First-principles data

When Sr2TiSnO6 (Fm-3m) is calculated with HSE06+D3(BJ), the calculated band gap is 4.90 eV.

We ran SCAN on IrTiGe₂ (Pmn2₁) and found that its calculated band gap is 0.00 eV.

We ran DFT-PBEsol on Sn₂Au₃Ni₃ (R3̄m) and found that its calculated band gap is 0.00 eV.

We ran DFT-PBEsol on IrNa₄O₄ (I4/m) (at 15 GPa) and found that its calculated band gap is 0.00 eV.

In experiments on unstrained Ga2O3 (α, corundum, R-3c), the band gap is 5.1 eV. We ran DFT (LDA) on α-gallium oxide (+0.8% biaxial strain in the (0001) plane) and found that its calculated band gap is 2.55 eV.

In the lab, unstrained MgSiN2 (wurtzite-type superstructure, orthorhombic, Pna21) shows a band gap of 5.6 eV (powder, X-ray absorption and emission spectroscopy). When orthorhombic MgSiN2 (Pna21) (-2% uniaxial strain along [100]) is calculated with HSE06@PBE, the calculated band gap is 5.46 eV.

When titanium orthosilicate (P3̄m1) is calculated with PBE0, the calculated band gap is 5.50 eV.

When ordered Sc₀.₅Al₀.₅N (P3m1) (at 12 GPa) is calculated with HSE03, the calculated band gap is 4.43 eV.